Calculated properties

Within PBEsol, hexagonal LiClF2 (P6_3/mmc) is found to have an average volume per atom of 13.3 Å3/atom.
Within vdW-DF-C09, orthorhombic CoNi2RhAl4 (Pmmm) is found to have an average volume per atom of 12.2 Å3/atom.
cubic Ba2AlNbO6 (Fm-3m) was studied in PBEsol, where its average volume per atom equals 12.6 Å3/atom.
Within HSE06, hexagonal Hf4AgZnN2 (P-6m2) is found to have an average volume per atom of 16.0 Å3/atom.
tetragonal MgZrZn (P4/nmm) was studied in HSE06, where its average volume per atom equals 19.8 Å3/atom.
Within PET-OMAD-S (machine-learned potential), cubic Ti4Pt4SnSi3 (P-43m) is found to have an average volume per atom of 17.3 Å3/atom.
Within LDA, cubic Sn3C5 (P-43m) is found to have an average volume per atom of 12.4 Å3/atom.
monoclinic PbCdBr2I2 (C2/m) was studied in LDA, where its average volume per atom equals 33.4 Å3/atom.
cubic AgCr4NiTe8 (F-43m) was studied in PBEsol, where its average volume per atom equals 24.2 Å3/atom.
Within OFR2, monoclinic TaWAl2 (Pm) is found to have an average volume per atom of 15.7 Å3/atom.
Within optB88-vdW, rhombohedral Ba2SSe (R-3m) is found to have an average volume per atom of 34.6 Å3/atom.
Within r²SCAN, triclinic CaAuF5 (P-1) (biaxially strained by -1% in the (001) plane) is found to have an average volume per atom of 16.7 Å3/atom.
monoclinic Bi3SbS4Te2 (Cm) was studied in r²SCAN+D3(BJ), where its average volume per atom equals 28.3 Å3/atom.
Within r²SCAN, orthorhombic ScBiO4 (Cmmm) is found to have an average volume per atom of 12.9 Å3/atom.
Within AM05, PtCu3 (Pm-3m) is found to have an average volume per atom of 12.3 Å3/atom.
orthorhombic Sn3Si6C (Imm2) (biaxially strained by +3% in the (001) plane) was studied in PET-OMat-S (machine-learned potential), where its average volume per atom equals 22.9 Å3/atom.
rhombohedral CoNiSn4 (R-3m) was studied in BEEF-vdW, where its average volume per atom equals 20.7 Å3/atom.
Within MACE-MPA-0+D3(BJ) (machine-learned potential), tetragonal BaS3 (P-42_1m) (biaxially strained by +1.5% in the (001) plane) is found to have an average volume per atom of 25.7 Å3/atom. Experimentally, unstrained BaS3 (P21212) has a volume of 24.16 Å³/atom (diffraction).
Within r²SCAN, tetragonal VTl2F4 (I4/mmm) (biaxially strained by +1.6% in the (001) plane) is found to have an average volume per atom of 17.4 Å3/atom.
Within LDA, monoclinic Cs2KInCl4 (P2/m) is found to have an average volume per atom of 33.2 Å3/atom.
Within HSE06, rhombohedral In3AlSb4 (R3m) is found to have an average volume per atom of 33.6 Å3/atom.
Within r²SCAN, trigonal ZnCdSe2 (P3m1) (superlattice with a 3 + 3 repeat) is found to have an average volume per atom of 25.7 Å3/atom.
tetragonal MgYSc2O (P4/mmm) was studied in vdW-DF-cx, where its average volume per atom equals 19.1 Å3/atom.
HfTe3 (P21/m) was studied in r²SCAN+D3(BJ), where its average volume per atom equals 29.1 Å3/atom.
rhombohedral BSe (R-3m) was studied in r²SCAN+rVV10, where its average volume per atom equals 16.2 Å3/atom.
Within r²SCAN+D3(BJ), monoclinic SrAgO2 (C2/m) (ε_[001] = +1.2%, uniaxial) is found to have an average volume per atom of 15.3 Å3/atom.
Within HSE06, MgWRh2 (P4/mmm) (+4.5% biaxial strain in the (100) plane) is found to have an average volume per atom of 15.6 Å3/atom.
cubic Ti6In2N (Fm-3m) was studied in r²SCAN, where its average volume per atom equals 16.1 Å3/atom.
Within r²SCAN+D3(BJ), trigonal NbMoSe3Te (P3m1) is found to have an average volume per atom of 22.4 Å3/atom.
rhombohedral Y2In2BN5 (R-3m) was studied in r²SCAN+rVV10, where its average volume per atom equals 11.9 Å3/atom.
La3AlC (Pm-3m) was studied in r²SCAN-L, where its average volume per atom equals 28.2 Å3/atom.
Within HSE12, Ga3As2Sb (Cm) is found to have an average volume per atom of 24.7 Å3/atom.